First-principles data

pyrochlore Sc2Si2O7 (space group Fd-3m), at 6 GPa by DFT (PBEsol) => ε(0) 20.5
MgGeN2 (space group R3m), +2% biaxial strain in the (0001) plane by LAK => theoretical direct gap E_g,dir 0.579 eV [observed: MgGeN2 (Pna21): band gap 4.28 eV (film, optical transmittance)]
chalcopyrite MgSiN2 (space group I-42d) by r²SCAN+D4 => volume 10.5 Å³/atom
bismuth scandium oxide (space group R3m, #160), P = 2.5 GPa by PET-OMat-S (machine-learned potential) => volume 14.7 Å³/atom [observed: BiScO3 (C2) at ambient pressure: volume 13.73 Å³/atom (diffraction)]
Pd3Ni5 (space group Pm), -2.4% biaxial strain in the (001) plane by DFT (PBEsol) => net spin moment 0.53 μ_B/atom
Cu3Au-type PdAu3 by DFT (PBE) => enthalpy of formation -0.08 eV atom⁻¹ [observed: PdAu3 (alloy, Fm-3m): formation enthalpy -32 kJ/mol, or -0.082 eV/atom (298 K, direct reaction calorimetry)]
CsCl-type ruthenium monosilicide (space group Pm-3m, #221), +3.6% [001]/[110] shear strain by PET-OMat-S (machine-learned potential) => lowest zone-centre optic mode frequency (negative when imaginary) 186.0 cm^-1
rhombohedral dibismuth triselenide (space group R-3m, #166), ε_biax = +1.6% in the (0001) plane by PBE+D3(BJ) (remark: without LO-TO splitting) => maximum zone-center phonon frequency (no LO-TO splitting) 173 cm^-1 [observed: unstrained Bi2Se3 (R-3m): highest zone-centre phonon 174.5 cm⁻¹ (single crystal, Raman scattering)]
Cd2Mg2S3Te (space group P3m1, #156) by PET-OMat-S (machine-learned potential) => lowest zone-centre optic mode frequency (negative when imaginary) 30.90 cm^-1
Cd4SSe2Te (space group Cm, #8), -2% [010] uniaxial strain by AM05 => electron effective mass m* 0.06 m0
Au2In2SeS3 (space group C2, #5) by DFT (r2SCAN) => enthalpy of formation -0.46 eV atom⁻¹
VTiCN (space group R3m, #160), -2% [1-100] uniaxial strain by GFN1-xTB (tight binding) => volume 8.7 Å³/atom
cubic aluminium nitride (space group F-43m, #216) by TPSS => electron effective mass m* 0.36 m0
RuCo2Si6 (space group P-3m1, #164) by DFT-LDA (remark: doubtful: it includes the strain energy of another functional's geometry) => enthalpy of formation -0.50 eV atom⁻¹
Ho3DyMn4P4 (space group Pmmn, #59) by DFT (PBE) => volume 17.2 Å³/atom
Nb2WMoS8 (space group Pmm2, #25) by r²SCAN+D3(BJ) => maximum distance from W to its first-shell neighbors 2.420 Å
PbHgS2 (space group I4/mcm, #140) by DFT-LDA => enthalpy of formation -0.31 eV atom⁻¹
AlZn (space group Pmma, #51) by DFT (PBEsol) => DOS within ~0.2 eV of E_F 0.383 states/eV per atom
Pb3CdSe4 (space group C2/m, #12), ε_biax = +1.5% in the (100) plane by DFT (PBE) => electron effective mass m* 0.20 m0
zinc blende iron mononitride, ε = +1.6% along [110], all other strain components zero by DFT (PBE) => DOS within ~0.2 eV of E_F 0.665 states/eV per atom, mean Fermi speed 3.600 10⁵ m/s, strain energy 2.741 meV per atom, uniaxial stress σ (positive in tension) 6.239 GPa
Hf3Nb2O10 (space group I4/mmm), -2.4% biaxial strain in the (001) plane by DFT (PBEsol) => volume 10.0 Å³/atom
Li4CoZnIn2 (space group R3m, #160), ε_biax = -0.8% in the (10-10) plane by WC => volume 15.2 Å³/atom
MnFe2Pt4Ni5 (space group Pmmm, #47), +1% [100] uniaxial strain by SevenNet-l3i5 (machine-learned potential) => strain energy 0.568 meV per atom, uniaxial stress σ (positive in tension) 1.424 GPa
PdNiGe2 (space group Pmn21, #31), ε_biax = +0.75% in the (001) plane by DFT (r2SCAN) => volume 14.9 Å³/atom